Simulation summary

According to PET-OMat-S (machine-learned potential), orthorhombic ZrMo2Nb2N5 (space group Imm2) has an enthalpy of formation of -0.82 eV atom⁻¹.

At the PBEsol level, tetragonal ScAlN2 (space group P4/mmm) shows a lowest ω_opt(Γ) (< 0 if imaginary) of 219.9 cm⁻¹.

According to PBEsol, rhombohedral NaHF2 (space group R-3m) (-3.6% uniaxial strain along [0001]) has a strain-induced change in total energy of 3.372 meV atom⁻¹ and a tension-positive uniaxial stress of -2.347 GPa.

According to LDA, tetragonal HfZr2Nb2N5 (space group I4mm) has a density of electronic states g(E) within roughly 0.2 eV on either side of the Fermi level of 0.345 states/eV per atom.

At the rVV10 level, monoclinic OsIrSe4 (space group P2/m) (at 3 GPa) shows a cell volume per atom of 20.3 Å3/atom.

At the MACE-MPA-0 (machine-learned potential) level, trigonal MgIn2HfO6 (space group P-3m1) shows a lowest ω_opt(Γ) (< 0 if imaginary) of 80.31 cm⁻¹.

According to PBE, orthorhombic SnSi3C2Ge2 (space group Pmm2) (-0.75% uniaxial strain along [010]) has a calculated energy band gap of 0.00 eV.

At the mBJ level, orthorhombic HfGeO4 (space group P2_12_12) shows an electron effective mass m* of 0.54 mₑ.

According to r2SCAN, tetragonal CdZnSe2 (space group P-4m2) (+2% biaxial strain in the (001) plane) has a lattice strain Δd/d0 of the (001) planes of -2.633 %.

According to LDA, rhombohedral InAlP2 (space group R3m) (+1.2% uniaxial strain along [11-20]) has a cell volume per atom of 22.4 Å3/atom.

At the LDA level, rutile CrO2 (space group P4_2/mnm) (+1.5% uniaxial strain along [001]) shows a total magnetic moment per atom of 0.67 μB/atom. In experiments on unstrained CrO2 (P42/mnm), the saturation moment per atom is 0.677 μB (extrapolated to 0 K).

According to SevenNet-0 (machine-learned potential), monoclinic SnGe3O8 (space group C2/m) (-0.5% biaxial strain in the (001) plane) has a strain-induced change in total energy of 0.509 meV atom⁻¹ and a mean in-plane stress σ∥ (positive = tensile) of -1.562 GPa.

At the PBEsol level, MgCd2ZnO4 (space group Pm) (-1.6% biaxial strain in the (100) plane) shows a unit-cell edge length a of 5.416 Å, a cell parameter along the b axis of 3.353 Å, a length of lattice vector c of 6.031 Å, a calculated density of 5.738 g/cm^3, an average nearest-neighbor distance of 2.014 Å and a shortest Cd nearest-neighbour distance of 2.171 Å.

According to PBEsol, monoclinic HfSi3O8 (space group C2/m) (on the lattice of GeSi3O8) has a calculated direct gap Eg,dir of 3.568 eV.

According to PBE, tetragonal Ba2YTaO6 (space group P4/mmm) (+1% uniaxial strain along [110]) (remark: doubtful) has a mh* (harmonic average over directions) of 0.708 mₑ.

At the rev-vdW-DF2 level, trigonal Sn2GePb (space group P3m1) shows a cell volume per atom of 35.2 Å3/atom.

According to PBEsol, cubic Li2AuGe (space group F-43m) has a unit-cell edge length a of 6.145 Å, a calculated density of 8.114 g/cm^3, an average nearest-neighbor distance of 2.661 Å, a shortest Au nearest-neighbour distance of 2.661 Å and a longest Au–X distance (X = first-shell neighbor) of 2.661 Å. In the lab, it shows a = 6.17 Å (diffraction).

According to PET-OMAD-S+D3(BJ) (machine-learned potential), tetragonal SnBiSbTe4 (space group I-4m2) has a lowest ω_opt(Γ) (< 0 if imaginary) of -62.81 cm⁻¹.

At the MACE-MPA-0 (machine-learned potential) level, trigonal NiIn2 (space group P-3m1) shows a single-crystal elastic constant C11 of 49.70 GPa, a single-crystal elastic constant C12 of 45.78 GPa, a single-crystal elastic constant C13 of 38.50 GPa, a single-crystal elastic constant C33 of 110.7 GPa and a single-crystal elastic constant C44 of 3.77 GPa.

According to PBEsol, orthorhombic Cu3ZnO4 (space group Cmmm) (remark: doubtful) has a density of electronic states g(E) within roughly 0.2 eV on either side of the Fermi level of 0.625 states/eV per atom and a highest spin magnetic moment among all atomic sites of 0.554 μB.

According to PW91, monoclinic HfIr2NiSi4 (space group Pm) has a density of electronic states g(E) within roughly 0.2 eV on either side of the Fermi level of 0.513 states/eV per atom.

According to GFN1-xTB (tight binding), CuAu-I GaAlAs2 (-1% biaxial strain in the (001) plane) has a strain-induced change in total energy of 1.218 meV atom⁻¹ and a mean in-plane stress σ∥ (positive = tensile) of -0.870 GPa.

According to r2SCAN, monoclinic Sr3V2O6 (space group C2/m) has a highest spin magnetic moment among all atomic sites of 1.770 μB.

According to SCAN, B2 MgAg (space group Pm-3m) has a single-crystal elastic constant C44 of 56.63 GPa, an isotropic Poisson ratio (VRH) of 0.291, a polycrystalline longitudinal elastic wave velocity vl of 4.526 km s⁻¹, a transverse elastic wave velocity in the polycrystal of 2.458 km s⁻¹ and a Debye temperature derived from elastic moduli of 314.4 K. In the lab, it shows a C44 of 47.55 GPa (beta', single crystal, 300 K).

At the r2SCAN level, trigonal K2BiAsSnS6 (space group P3) shows a cell volume per atom of 27.1 Å3/atom.

According to PBEsol, trigonal Pb2SnSe3 (space group P-3m1) has a cell volume per atom of 27.7 Å3/atom.

At the r2SCAN level, HfMo2N3 (space group P-6m2) (-2.4% biaxial strain in the (0001) plane) shows a calculated energy band gap of 0.00 eV.

At the PBEsol level, trigonal Al3As2Sb (space group P3m1) (+3% shear strain between [11-20] and [1-100]) shows an average nearest-neighbor distance of 2.489 Å, a shortest As nearest-neighbour distance of 2.461 Å and a longest As–X distance (X = first-shell neighbor) of 2.519 Å.

At the PBE level, rhombohedral PtPdSi4 (space group R-3m) (+1.5% shear strain between [1-100] and [0001]) (remark: doubtful) shows a strain-induced change in total energy of -0.169 meV atom⁻¹.

At the PBE level, trigonal CoCu3In4 (space group P3m1) shows a cell volume per atom of 18.9 Å3/atom.

According to PET-OMat-S (machine-learned potential), orthorhombic VCuNi (space group Imm2) has a GH of 75.74 GPa, a VRH Young's modulus of 199.2 GPa, an isotropic Poisson ratio (VRH) of 0.315, a polycrystalline longitudinal elastic wave velocity vl of 5.871 km s⁻¹, a transverse elastic wave velocity in the polycrystal of 3.052 km s⁻¹ and a Debye temperature derived from elastic moduli of 446.8 K.

At the MACE-MPA-0+D3(BJ) (machine-learned potential) level, rhombohedral AgNO3 (space group R3c) (-1% uniaxial strain along [0001]) (remark: doubtful: it relaxed to a cell whose proportions differ from the given one's by over 8%) shows a strain-induced change in total energy of 0.137 meV atom⁻¹ and a tension-positive uniaxial stress of -0.330 GPa.